Computed values

Calculations on YNiSb (F-43m) with DFT-PBEsol (remark: doubtful) yield a mean electronic relative permittivity of 18.26, a mean lattice thermal conductivity at 300 K of 9.596 W/(m K), a mean lattice thermal conductivity at 300 K with a single isotope of each element of 9.860 W/(m K) and a long-wavelength refractive index (mean over directions) of 4.273. Experimentally, YNiSb (F-43m) has a thermal conductivity of 2.3 W/(m K) (300 K, lattice part).

With DFT-r2SCAN, we obtain for rock-salt hafnium carbide a volume of 12 Å³/atom.

With SevenNet-0 (machine-learned potential), we obtain for ordered W0.5Mo0.5C (P-6m2, hexagonal) an energy of formation of -0.1 eV/atom.

With PET-OMAD-S (machine-learned potential), we obtain for rock-salt lithium bromide a volume of 20 Å³/atom. Experimentally, it has a volume of 20.81 Å³/atom (diffraction).